Calculated properties

Cd3SeTe2 (Cm, monoclinic), -1% uniaxial strain along [001]; GGA-PBEsol (remark: doubtful: the differences between the cells may be largely numerical noise or rounding); hole effective mass mh* harmonically averaged over directions: 0.131 m_0
cubic ZrO2 (Fm-3m); r²SCAN; calculated VBM–CBM gap: 3.84 eV; vs experimental value: band gap 5.8 eV (cubic fluorite, indirect)
Sc3Ga2AlN6 (Cm); r²SCAN+D3(BJ); hole effective mass mh* harmonically averaged over directions: 0.651 m_0
Li3Hg (Fm-3m, cubic), +0.8% biaxial strain in the (110) plane; GGA-PBEsol; crystallographic density Dx: 5.329 g cm⁻³; average nearest-neighbor distance: 2.805 angstrom; shortest Hg–X distance (X in the first shell): 2.807 angstrom; maximum first-shell bond length around mercury: 2.832 angstrom; strain perpendicular to the (110) plane: -0.648 %
BaSnZr2O6 (I-42m); GGA-PBE (remark: doubtful); hole effective mass mh* harmonically averaged over directions: 1.253 m_0
fluorite-type mercuric fluoride; GGA-PBEsol; calculated VBM–CBM gap: 0.68 eV
Sn2PbSi (R3m, rhombohedral); GGA-PBE (remark: doubtful: it includes the strain energy of another functional's geometry); formation energy: 0.24 eV per atom
InB3P4 (P-43m, cubic), +2.4% uniaxial strain along [111]; CHGNet 0.3.0+D3(BJ) (machine-learned potential); elastic strain energy: 2.163 meV/atom; σ (uniaxial, tension positive): 2.184 GPa
rock salt strontium sulfide (Fm-3m, cubic); SevenNet-l3i5+D3(BJ) (machine-learned potential); atomic volume: 26.9 Å^3/atom; vs experimental value: volume 27.27 Å³/atom (diffraction)
ordered In0.2Ga0.8Sb (R3m, rhombohedral); DFT-LDA; atomic volume: 29.0 Å^3/atom
calcium chromite spinel, spins alternating (001) planes; GGA-PBEsol; atomic volume: 10.9 Å^3/atom; vs experimental value: CaCr2O4 (Pmmn): volume 11.79 Å³/atom (diffraction)
BaFeO3 (Pm-3m, cubic), +2.25% shear strain between [001] and [110]; WC; DOS within ~0.2 eV of EF: 0.225 states/eV per atom; spin polarization near the Fermi level: -25.48 %; largest single-site spin moment (m_max): 2.797 μ_B; elastic strain energy: 2.353 meV/atom; shearing stress (τ): 2.800 GPa
ordered AlP0.4As0.6 (R3m, rhombohedral); r²SCAN+rVV10 (remark: doubtful: it includes the strain energy of another functional's geometry); formation energy: -0.64 eV per atom
rock salt barium telluride (Fm-3m, cubic); HSE06@PBE; calculated Eg^dir: 2.533 eV
TiBiFe2O6 (R3, rhombohedral); SevenNet-0 (machine-learned potential) (remark: not the ground state; without LO-TO splitting); highest phonon wavenumber at q = 0 (without LO–TO splitting): 579 cm⁻¹
SrCaSn2O6 (P4/mmm, tetragonal); HSE; calculated Eg^dir: 3.756 eV